First-principles data

| Formula | Symmetry | System | Theory | Remark | Result | observed |
|---|---|---|---|---|---|---|
| Cu₂HfVO₄ | P4/mmm | at 8 GPa | DFT (PBEsol) | - | relative change in volume ΔV/V_0 -3.386 % | - |
| Cd₃Mg₃S₅Se | Pmm2 | - | DFT (PBEsol) | doubtful | directionally averaged hole effective mass (harmonic mean) 0.897 mₑ | - |
| WC | R3m | - | DFT (PBEsol) | - | computed E_g 0.0 eV | WC (P-6m2): band gap 0 eV (a metal, no gap) |
| CaRu₂HfO₆ | R32 | - | DFT (PBE) | - | density of states within about 0.2 eV of the Fermi energy 0.502 states/eV per atom; near-E_F spin polarization -65.37 %; maximum local spin moment 0.745 μB | - |
| Li₆NbAsO₈ | P2 | +2% uniaxial strain along [010] | DFT (PBEsol) | - | computed E_g (direct) 3.389 eV | - |
| LiMnS₂ | R3̄m | -2.25% biaxial strain in the (10-10) plane, other dimensions held | DFT (PBE) | not the ground state | average nearest-neighbor distance 2.455 angstrom; shortest Mn nearest-neighbour distance 2.422 angstrom; longest Mn–neighbour distance in the first coordination sphere 2.461 angstrom | - |
| VSnTe₄ | - | nanosheet | DFT (PBEsol) | - | formation energy from the elements -0.1 eV per atom | - |
| rock-salt TiN | Fm-3m | +2% uniaxial strain along [001] | DFT-LDA | - | mean atomic volume 9 Å3/atom | unstrained TiN (Fm-3m): volume 9.51 Å³/atom (diffraction) |
| LiBSe₂ | P3m1 | +1.5% biaxial strain in the (0001) plane | revPBE+D3(BJ) | - | minimum optical phonon frequency ω_min at the Γ point (imaginary modes negative) 44.80 cm^-1 | - |
| MgCdWGeO6 | R3 | - | DFT (PBE) | - | computed E_g 1.7 eV | - |
| WPN₃ | Amm2 | +2% biaxial strain in the (010) plane | PET-OMAD-S (machine-learned potential) | - | E_strained − E_unstrained 14.13 meV/atom; mean in-plane stress σ_∥ (positive = tensile) 8.350 GPa | - |
| SnGe₃Si₂N₈ | Pm | +1.6% uniaxial strain along [010] | DFT (PBEsol) | - | computed E_g 2.1 eV | - |
| Mo₃Cr₃Si₂ | R32 | - | DFT (PBEsol) | - | unit-cell edge length a 6.627 angstrom; c-axis lattice parameter 8.106 angstrom; density 8.079 g/cm^3; average nearest-neighbor distance 2.399 angstrom | - |
| Sr3HfTiO7 | I4mm | - | DFT (PBE) | doubtful: it includes the strain energy of another functional's geometry | formation energy from the elements -3.2 eV per atom | - |
| CoCuSi2 | Pmc21 | - | DFT (PBEsol) | - | density of states within about 0.2 eV of the Fermi energy 0.298 states/eV per atom | - |
| Ti3IrSi4 | Pm | +1% biaxial strain in the (001) plane, other dimensions held | DFT (r2SCAN) | - | average nearest-neighbor distance 2.498 angstrom; shortest Ir nearest-neighbour distance 2.498 angstrom; longest Ir–neighbour distance in the first coordination sphere 2.684 angstrom | - |
| NaAuClBr | R3m | on the lattice of NaAgClBr | MACE-MPA-0 (machine-learned potential) | - | minimum optical phonon frequency ω_min at the Γ point (imaginary modes negative) -47.63 cm^-1 | - |
| Ti₃SiS₈ | C2/m | - | SevenNet-0 (machine-learned potential) | - | formation energy from the elements -1.0 eV per atom | - |
| SrAl₂ZrO₆ | R32 | at 16 GPa | GW (G0W0 from PBE) | - | computed E_g 5.5 eV | - |
| Sr2TiN2Cl2 | I4/mmm | - | DFT (PBEsol) | - | unit-cell edge length a 4.082 angstrom; c-axis lattice parameter 14.94 angstrom; density 4.297 g/cm^3; average nearest-neighbor distance 2.369 angstrom | - |
| rock-salt YBi | Fm-3m | - | DFT (PBE) | - | density 7.796 g/cm^3; average nearest-neighbor distance 3.166 angstrom; unit-cell edge length a 6.331 angstrom; mean Bi-site bond distance (CN = 6) 3.166 angstrom | a = 6.256 Å (NaCl type) |
| Pt2Mo-type MoNi2 | Immm | -1% biaxial strain in the (001) plane | DFT (PBEsol) | - | unit-cell edge length a 2.564 angstrom; lattice parameter b 3.577 angstrom; c-axis lattice parameter 7.677 angstrom; density 10.06 g/cm^3; average nearest-neighbor distance 2.526 angstrom; shortest Ni nearest-neighbour distance 2.522 angstrom | - |
| LuMn₂Fe₂Ge₂ | P2₁2₁2 | - | DFT (PBE) | - | mean atomic volume 14 Å3/atom | - |
| WMoSe₃Te | - | nanosheet | hybrid DFT (HSE06) | doubtful | valence band maximum below the vacuum level 5.7 eV | - |